Calculated properties

compound  symmetry  theory  result  measured
Mo2O9Zn3  P21/m  r²SCAN  effective mass of electrons 6.30 mₑ  -
AsBaSe3  P21/c  r2SCAN+rVV10  magnitude of the As quadrupole coupling constant 5.72 MHz; frequency of the uppermost As NQR line 3.21 MHz  -
AgGeLaSr  F-43m  r²SCAN  cell volume per atom 27.6 Å3/atom  -
BaZnTe2O7  Ama2  r²SCAN  number of electrons in occupied 5p states per Te atom 1.6; Te 5p-band center vs. VBM (occupied states) -5.05 eV; number of electrons in occupied 2p states per O atom 5.1; O 2p-band center vs. VBM (occupied states) -2.73 eV  -
BiLa2Te6Tl3  C2/m  r2SCAN+rVV10  d_NN(Bi–Te) 3.16 Å; d_NN(La–Te) 3.22 Å; d_NN(Tl–Te) 3.43 Å  -
Sr2GdTaO6  P21/c  r²SCAN  effective DOS N_v (T = 300 K) 1.3e+20 per cm³; splitting between the top valence band and the next same-spin band 0.00 eV; absolute VBM↑–VBM↓ separation 0.23 eV  -
Bi2F11Y  Ibam  r²SCAN  dip position in the reflection spectrum 610 nm; reflectance at the local minimum of the reflection spectrum 3 %  -
C7H11NO8Sr  P-1  r2SCAN+rVV10  elastic constant C11 61.8 GPa; elastic constant C12 23.5 GPa; elastic constant C13 35.5 GPa; elastic constant C22 34.0 GPa; elastic constant C23 20.5 GPa; elastic constant C33 81.8 GPa  -
Ir2Mg6Pd  P-3m1  r²SCAN  dip position in the reflection spectrum 470 nm; reflectance at the local minimum of the reflection spectrum 47 %  -
HfMoV4  F-43m  r²SCAN  mean atoms-in-molecules (AIM) charge on Hf 1.20 e; mean atoms-in-molecules (AIM) charge on V -0.11 e; mean atoms-in-molecules (AIM) charge on Mo -0.75 e  -
FrRbCu2Po2  Cm  r2SCAN+rVV10  formation energy from the elements -0.51 eV/atom  -
AlAu2CaMg  I-4m2  r²SCAN  cell volume per atom 21.2 Å3/atom  -
K7Cu3O8  P-1  r²SCAN  electron effective mass for density of states calculations 12 mₑ; N_C (300 K) 1e+21 per cm³; gap to the next-higher conduction band 0.03 eV; effective mass (holes) 17 mₑ; hole density-of-states effective mass 13 mₑ; effective DOS N_v (T = 300 K) 1.2e+21 per cm³  -
WCoNiRu  Pmmm  r²SCAN  dip position in the reflection spectrum 420 nm; reflectance at the local minimum of the reflection spectrum 63 %  -
Co2Cs2PdSe4  Fmmm  r2SCAN+rVV10 shifted to the HSE06 gap  theoretical absorption onset relative to the band gap 0.16 eV; optical absorption edge at 10 μm⁻¹ (direct transitions only) 2.15 eV; absorption coefficient at 589 nm from direct transitions 6.3 per μm; photovoltaic efficiency limit of a 0.5 μm film from direct optical transitions 20.5 %  -
Ga12La2Ni  P4/nbm  r²SCAN  cell volume per atom 18.9 Å3/atom  volume 19.11 Å³/atom (298 K, diffraction)
Rb2GaVF6  R-3m  r2SCAN+U shifted to the HSE06 gap  optical absorption edge at 10 μm⁻¹ (direct transitions only) 6.11 eV; absorption coefficient at 589 nm from direct transitions 0.00 per μm; photovoltaic efficiency limit of a 0.5 μm film from direct optical transitions 0.1 %  -
double perovskite La2MnO6Ti  -  r2SCAN+U  average Bader volume per La atom 17.8 Å³; average Bader volume per Mn atom 9.2 Å³; average Bader volume per Ti atom 6.7 Å³; average Bader volume per O atom 12.7 Å³  -
CuPt5  Cmmm  r²SCAN  bare intraband plasma frequency ħω_p 5.61 eV; lowest bare plasma energy over all polarisations 4.82 eV; plasmonic FOM (−Re ε/Im ε) at 633 nm 0.94; solar absorptance at zero transmittance 22 %; visible light transmittance of a 10 nm film 18 %; energy width ΔE of the hyperbolic window 0.00 eV  -
O9Ti4Tl2  C2/m  r²SCAN  electron effective mass along b 0.98 mₑ  -
P2PtSc6Se3  C2/m  r²SCAN  cell volume per atom 19.9 Å3/atom  -
Sn2VF6  C2/m  r2SCAN+U+rVV10 shifted to the HSE06 gap  refractive index n (λ → ∞) 1.85; electronic contribution to the dielectric constant 3.44; real part of the complex refractive index at 589 nm 1.93; Δn (long-wavelength limit) 0.083; optical anisotropy Δn (589 nm) 0.088; optical absorption edge at 1 μm⁻¹ (direct transitions only) 2.64 eV  -
Al3RhV12  Pmmm  r²SCAN  distance between nearest vanadium atoms 2.27 Å; d_NN(V–Rh) 2.63 Å; d_NN(V–Al) 2.64 Å  -
Ba3In2Ge3  Cmcm  r²SCAN  electric field gradient V_zz at In 3.98 ×10²¹ V/m²; indium electric field gradient (EFG) asymmetry parameter 0.32; magnitude of the In quadrupole coupling constant 74.3 MHz; frequency of the uppermost In NQR line 12.3 MHz  -
CoRh5Ga6  Immm  r²SCAN  d ln M/d ln V 2.08; bulk modulus 200 GPa  -
AgLa4  I4/mmm  r²SCAN  formation energy from the elements -0.13 eV/atom  -
Cu2NiO6Ta  P1  r2SCAN+U  Ni-projected spin moment magnitude from a calculation with spin-orbit coupling 1.65 μB; total m_s (with SOC) 1.00 μB per formula unit  -
CuO14P4Sc2  P21/c  r2SCAN+U  total magnetic moment per atom 0.05 μ_B/atom  -
YbPdSn  P-62m  r²SCAN  elastic constant C11 134 GPa; elastic constant C12 59.7 GPa; elastic constant C13 76.4 GPa; elastic constant C33 89.6 GPa; elastic constant C44 45.2 GPa  -
Ir2Nb3Pd  P4/mmm  r²SCAN  average Bader volume per Nb atom 13.3 Å³; average Bader volume per Ir atom 18.8 Å³; average Bader volume per Pd atom 18.3 Å³  -
Ge4IrPt3Sr2  P-4m2  r²SCAN  CIELAB lightness 81; colour parameter a* -4; colour coordinate b* 13; chroma in the CIE L*a*b* colour space 14  -
Mn4Ta3V  P4/mmm  r²SCAN  mean imaginary part of the interband dielectric function from 800 to 2500 nm 29  -